Simulation summary

DFT (r2SCAN) run on LaLuSc2O6 (No. 11) finished: formation energy = -3.80 eV/atom
DFT (r2SCAN) run on Ba3CuIrO6 (No. 15) finished: theoretical density = 7.35 g/cm³, signed distance to the hull of all other phases (positive above) = 0 meV atom⁻¹, E_coh = 5.16 eV/atom
r²SCAN+rVV10 run on LiSrLaF6 (No. 143) finished: theoretical density = 5.00 g/cm³, signed distance to the hull of all other phases (positive above) = 43 meV atom⁻¹, E_coh = 5.58 eV/atom
DFT (r2SCAN) run on InSiS3 (No. 43), spin polarization neglected finished: theoretical density = 3.70 g/cm³, E_coh = 3.83 eV/atom
r²SCAN+U run on CaYV2O6 (No. 1) finished: formation energy = -3.09 eV/atom
DFT (r2SCAN) run on NaVN2 (No. 122) finished: calculated electronic band gap = 1.75 eV
DFT (PBE) run on beta-chromium oxyhydroxide (No. 31) finished: B0 = 162 GPa [measured: bulk modulus 191 GPa (300 K, synchrotron X-ray diffraction to 6.2 GPa)]
DFT (r2SCAN) run on Li4Mn2P3 (No. 5) finished: largest atom-resolved magnetic moment = 3.78 Bohr magnetons, magnetic polarization J = 0.32 T, abs(P(EF)) = 100 %
r²SCAN+U+rVV10 run on W2HI2Br3 (No. 8) finished: theoretical density = 6.05 g/cm³, signed distance to the hull of all other phases (positive above) = 100 meV atom⁻¹
DFT (r2SCAN) run on CeFe2Si2 (No. 139) finished: net magnetization = 1.19 μB/atom
DFT (r2SCAN) run on VCrBeB2 (No. 136) finished: formation energy = -0.47 eV/atom
PBEsol+DMFT at 600 K, paramagnetic run on Cr2SeS2 (No. 2), double counting: following, kelvin: 600 finished: DMFT band gap in the paramagnetic phase = 0.6 eV, maximum persistent local magnetic moment along one axis in the paramagnetic state (DMFT) = 3.1 Bohr magnetons, largest unscreened (instantaneous) local moment along one axis within DMFT = 3.33 Bohr magnetons
DFT (r2SCAN) run on Cd2SnO4 (Pbam) finished: volume = 12.7 Å³/atom [measured: volume 12.51 Å³/atom (diffraction)]
hybrid DFT (HSE06) run on K2Sm3H3S4 (P-3m1) (remark: 4f levels left out) finished: calculated electronic band gap = 2.08 eV
r²SCAN+rVV10 run on CsK2Ag3Sb2 (R-3m) finished: formation energy = -0.42 eV/atom
r²SCAN+U run on CoV3O6 (No. 1) finished: theoretical density = 5.08 g/cm³, signed distance to the hull of all other phases (positive above) = 31 meV atom⁻¹